Computed values

Formula	Space group	Case	Method	Remark	Result	measured
triclinic ordered Hf$_{0.5}$Ti$_{0.5}$O$_2$	P$\bar{1}$	-	DFT-r2SCAN	-	energy above the convex hull 16 meV per atom; cohesive energy E$_c$ 7.28 eV/atom; ρ 7.40 g/cm^3; formation energy E$_f$ calculated with spin–orbit coupling (SOC) -3.545 eV/atom	HfTiO4 (Pbcn): density 7.21 g/cm³; HfTiO4 (orthorhombic alpha-PbO2 type, disordered, Pbcn): formation enthalpy -2034 kJ/mol (powder, 298 K, oxide-melt solution calorimetry with tabulated oxide enthalpies)
rutile SnO$_2$	P4$_2$/mnm	tin–oxygen divacancy	PBE0	the host may rearrange around v_O–v_Sn(+1); v_O–v_Sn can rearrange into a lower defect; the host may rearrange around v_Sn(-1); v_Sn can rearrange into a lower defect	E$_b$ (positive if bound) for V$_{O}^{2+}$ + V$_{Sn}^{-}$ -> (V$_{O}$–V$_{Sn}$)$^{+}$ 3.05 eV	-
monoclinic ZrAc$_2$Cs$_2$Se$_6$	C2/m	barium-for-cesium substitution	r2SCAN+rVV10 with HSE06 band edges	further charges may be stable	spectral width of the emission at T = 300 K (h⁺ capture, initial q = 0) 0.34 eV	-
La$_2$SnZrO$_7$	Fd$\bar{3}$m	chemically disordered alloy	DFT-r2SCAN	-	enthalpy of mixing 1.9 meV per atom; interaction parameter of mixing Ω$_{mix}$ 0.043 eV per shared site; ρ 6.37 g/cm^3; excess volume relative to Vegard's law 0.1 %	-
Sr4Hf3SnO12	P-1	O vacancy, site 2i at 0.43 0.51 0.75, in the growth that favours it most	r2SCAN with HSE06 band edges	further charges may be stable	formation energy ΔE$_f$ with the Fermi level at the center of the bandgap 1.85 eV	-
Sr2P2S6	P21/c	Cl on S's site, site 4e at 0.36 0.5 0.26	r2SCAN with HSE06 band edges	further charges may be stable	spectral width of the emission at T = 300 K (h⁺ capture, initial q = -1) 0.53 eV	-
tetragonal ZrO$_2$	P4$_2$/nmc	nickel in an interstitial position	DFT-HSE06	further charges may be stable	(3+/4+) thermodynamic transition level above the valence band edge 1.25 eV; (3+/4+) thermodynamic transition level below the conduction band edge 4.47 eV; (2+/3+) thermodynamic transition level above the valence band edge 1.33 eV; (2+/3+) thermodynamic transition level below the conduction band edge 4.39 eV; (+/2+) thermodynamic transition level above the valence band edge 3.55 eV; (+/2+) thermodynamic transition level below the conduction band edge 2.18 eV	-
Ag3SbSe2S2	C2	N on S's site, in the growth that favours it most	r2SCAN+rVV10 with HSE06 band edges	-	defect formation energy ΔH$_D$,q (q = +1, E$_F$ = E$_V$) 3.40 eV; defect formation energy ΔH$_D$,q (q = 0, E$_F$ = E$_V$) 3.98 eV; defect formation energy ΔH$_D$,q (q = -1, E$_F$ = E$_V$) 4.23 eV	-
Sr$_{0.257}$Ba$_{0.743}$O$_2$	I4/mmm	chemically disordered alloy	DFT-r2SCAN	-	enthalpy of mixing 8.4 meV per atom; interaction parameter of mixing Ω$_{mix}$ 0.132 eV per shared site; ρ 5.40 g/cm^3; excess volume relative to Vegard's law 1.1 %	-
nickelphosphide (Ni$_3$P)	-	neutral phosphorus-site vacancy, under phosphorus-rich conditions	DFT-r2SCAN	-	defect formation enthalpy ΔH$_f$ 3.1 eV	-
ZrOTe	P4/nmm	Cl on O's site, in the growth that favours it most	r2SCAN+rVV10 with HSE06 band edges	further charges may be stable	formation energy ΔE$_f$ with the Fermi level at the center of the bandgap 2.50 eV	-
orthorhombic CuAgS	Pnma	nitrogen-for-sulfur substitution, under the most favorable growth conditions for the defect	r2SCAN with HSE06 band edges	-	formation energy ΔE$_f$ with the Fermi level at the center of the bandgap 3.05 eV	-
GeO2	P3121	Ta migration by the interstitial mechanism, α-quartz, charge +2, unpaired electrons: 1	DFT-HSE06	In r2SCAN a form with the displaced host atom further from the guest, or the host further rearranged, lies up to 0.3 eV below the lowest compact form	barrier to migration in the [0 0 1] direction 0.88 eV	-
monoclinic BaB$_2$Se$_4$	Cc	boron-site vacancy, Wyck. 4a, frac. coords. 0.31 0.14 0.59, most defect-favoring growth limit	r2SCAN+rVV10 with HSE06 band edges	-	formation energy ΔE$_f$ with the Fermi level at the center of the bandgap 0.73 eV	-
(0001) trigonal CoNiAsO$_6$ surface	P$\bar{3}$1c	terminated by half a plane of Ni, with 3 O beneath	DFT-r2SCAN	-	direction-averaged surface stress (tensile positive) -1.5 N/m	-
monoclinic ScSr$_2$SbO$_6$	P2$_1$/c	antimony-site vacancy	r2SCAN with HSE06 band edges	further charges may be stable	(-/3+) thermodynamic transition level above the valence band edge 1.79 eV; (-/3+) thermodynamic transition level below the conduction band edge 3.92 eV; (4-/-) thermodynamic transition level above the valence band edge 2.15 eV; (4-/-) thermodynamic transition level below the conduction band edge 3.56 eV; (5-/4-) thermodynamic transition level above the valence band edge 2.34 eV; (5-/4-) thermodynamic transition level below the conduction band edge 3.37 eV	-
orthorhombic BeHgSe$_2$	Pna2$_1$	selenium self-interstitial, under the most favorable growth conditions for the defect	r2SCAN with HSE06 band edges	-	defect formation energy ΔH$_D$,q (q = +2, E$_F$ = E$_V$) 1.06 eV; defect formation energy ΔH$_D$,q (q = +1, E$_F$ = E$_V$) 1.44 eV; defect formation energy ΔH$_D$,q (q = 0, E$_F$ = E$_V$) 1.99 eV; defect formation energy ΔH$_D$,q (q = -1, E$_F$ = E$_V$) 4.70 eV; defect formation energy ΔH$_D$,q (q = -2, E$_F$ = E$_V$) 6.38 eV	-
monoclinic NbLaBa$_2$O$_6$	C2/m	fluorine-for-oxygen substitution, lattice site 4i, frac. coords [0.27, 0, 0.2]	r2SCAN with HSE06 band edges	further charges may be stable	spectral width of the emission at T = 300 K (h⁺ capture, initial q = 0) 0.66 eV	-
TlCu4S3	P4/mmm	(101) surface, ending in half a plane of Tl over Cu	DFT-r2SCAN	-	change in distance of the outermost Tl atoms from the slab midplane on relaxation -0.07 Å	-
(0001) trigonal ZrLi$_2$F$_6$ surface	-	terminated by half a plane of Li, with 3 F beneath, from the bulk band edges	DFT-HSE06	-	electron affinity χ 0.5 eV	-
(100) monoclinic AlAu surface	P2$_1$/m	Al-terminated, with Au beneath	DFT-r2SCAN	-	direction-averaged surface stress (tensile positive) 0.4 N/m	-
tetragonal In$_2$Ba$_3$O$_6$	I4/mmm	neutral indium-site vacancy, under indium-rich conditions	DFT-r2SCAN	-	defect formation enthalpy ΔH$_f$ 6.8 eV	-
rhombohedral PdZnSr$_3$O$_6$	R$\bar{3}$c	zinc-site vacancy	r2SCAN with HSE06 band edges	-	number of unpaired electrons in the +1 charge state 1; number of unpaired electrons in the 0 charge state 0.00; number of unpaired electrons in the -1 charge state 1; number of unpaired electrons in the -2 charge state 0.00	-
(001) tetragonal AgNaF$_4$ surface	I4/mcm	terminated by half a plane of Na, with 2 F beneath, from the bulk band edges	DFT-r2SCAN	-	ionization energy 6.6 eV	-